Computed values

Calculations on tetragonal BaMoO$_{4}$ (-1.5% uniaxial deformation along [100]) with HSE06 (remark: doubtful) yield a mean electron effective mass of 2.18 m_e.

With DD-RSH-CAM, we obtain for C$_{20}$H$_{10}$N$_{2}$ [P-1] (at 3 GPa) a theoretical smallest direct gap of 1.727 eV.

With PBEsol, we obtain for Ag$_{3}$Ni [P4/mmm] a volume of 15 Å³/atom.

Calculations on CdAs$_{2}$S$_{4}$ [R-3m] with rev-vdW-DF2 yield a mean electron effective mass of 0.21 m_e.

Calculations on C4OS5 [Pc] (at 4 GPa) with HSE06+D3 yield a mean electron effective mass of 1.30 m_e.

Calculations on paramontroseite VO$_{2}$ (-1% uniaxial deformation along [001]) with PBEsol yield a net magnetic moment of 0.3 μB/atom.

With HSE06, we obtain for ZnTlGaSe$_{2}$Te$_{2}$ [C2] (in the unit cell of ZnInGaSe$_{2}$Te$_{2}$) a mean electron effective mass of 0.19 m_e.

With HSE06, we obtain for Ga$_{2}$B$_{5}$As$_{2}$Sb$_{5}$ [R3m] a theoretical band gap of 0.0 eV.

With r²SCAN, we obtain for Fe$_{5}$Pb [Cmmm] a net magnetic moment of 2.2 μB/atom.

With LDA (VWN), we obtain for Ta$_{3}$Co$_{4}$Al [P4/mmm] a theoretical band gap of 0.0 eV.

Calculations on MoSi3C4 [Pmm2] (Pmm2 order) with vdW-DF2 yield a theoretical band gap of 0.0 eV.

With PBEsol, we obtain for NiSi [Pmmn] (+3.6% shear strain between [100] and [001]) a density of states within about 0.2 eV of the Fermi level of 0.283 states/eV per atom, a mean Fermi velocity of 5.874 10⁵ m/s, an energy relative to the unstrained cell of 5.441 meV/atom and a shear stress of 4.280 GPa.

Calculations on BiTaO4 [P-4m2] with PBEsol yield a volume of 12 Å³/atom. Experimentally, BiTaO4 (Pnna) has a volume of 13.72 Å³/atom (diffraction).

With r²SCAN0, we obtain for K$_{3}$Mg$_{2}$F$_{7}$ [I4/mmm] a theoretical band gap of 10.3 eV.

Calculations on Y$_{4}$H$_{11}$F [Cm] (in the unit cell of La$_{4}$H$_{11}$F) with N12-SX (remark: doubtful: a control may not isolate what it is meant to, or may not be quite as described) yield a theoretical band gap of 1.6 eV.

With LAK, we obtain for CaAuLi$_{3}$ [I4mm] a density of states within about 0.2 eV of the Fermi level of 0.472 states/eV per atom.